Calculated properties

We ran DFT-PBE on AgCuGeS3 (space group Cm) and found that its modulus of rigidity (Hill average) is 22.38 GPa and its aggregate Young's modulus Y (VRH) is 59.77 GPa.

We ran SevenNet-0 (machine-learned potential) on Mo3TaCo12 (space group R-3m) and found that its modulus of rigidity (Hill average) is 67.83 GPa, its aggregate Young's modulus Y (VRH) is 186.8 GPa, its C11 is 359.3 GPa, its C12 is 206.7 GPa, its C13 is 192.4 GPa and its C33 is 367.8 GPa.

When body-centered cubic V is calculated with CHGNet 0.3.0 (machine-learned potential), the modulus of rigidity (Hill average) is 47.02 GPa, the aggregate Young's modulus Y (VRH) is 128.6 GPa, the C11 is 231.6 GPa, the C12 is 126.0 GPa, the C44 is 43.51 GPa and the Hill-averaged Poisson ratio is 0.367. When it is measured, the shear modulus is 46.9 GPa (293 K, isotropic aggregate), the Young's modulus is 128 GPa (bcc), the C11 is 228 GPa (cubic, single crystal, 293 K), the C12 is 119 GPa (single crystal, 300 K), the C44 is 43.2 GPa (bcc, 298 K) and the Poisson's ratio is 0.36 (commercial-purity metal).

When PtHgSeTe (space group P4/mmm) is calculated with PET-OMAD-S (machine-learned potential), the modulus of rigidity (Hill average) is 25.32 GPa, the aggregate Young's modulus Y (VRH) is 70.17 GPa, the C11 is 133.6 GPa, the C12 is 115.1 GPa, the C13 is 55.15 GPa and the C33 is 202.0 GPa.

When L12 MgAg3 (space group Pm-3m) is calculated with DFT-PBEsol, the modulus of rigidity (Hill average) is 34.60 GPa, the aggregate Young's modulus Y (VRH) is 92.80 GPa, the C11 is 121.7 GPa, the C12 is 84.98 GPa and the C44 is 52.85 GPa.

We ran MACE-MPA-0 (machine-learned potential) on Mg3Y2P4 (space group P-43m) and found that its modulus of rigidity (Hill average) is 15.14 GPa, its aggregate Young's modulus Y (VRH) is 41.93 GPa, its C11 is 92.86 GPa, its C12 is 44.20 GPa, its C44 is 10.92 GPa and its Hill-averaged Poisson ratio is 0.384.

We ran PET-OMat-S+D3(BJ) (machine-learned potential) on Ga5P4As (space group Imm2) (on the lattice of Al5P4As) and found that its modulus of rigidity (Hill average) is 48.07 GPa and its aggregate Young's modulus Y (VRH) is 119.5 GPa.

When ZnSiO3 (space group Ibam) (initial structure: C2/c) is calculated with SevenNet-0 (machine-learned potential), the modulus of rigidity (Hill average) is 28.80 GPa, the aggregate Young's modulus Y (VRH) is 79.46 GPa, the relative energy E_rel (reference: Ibam structure) is 0.000 meV per atom, the Hill-averaged Poisson ratio is 0.379, the longitudinal wave speed cL in a polycrystal is 6.749 km s⁻¹ and the S-wave velocity of the polycrystalline material is 2.976 km s⁻¹.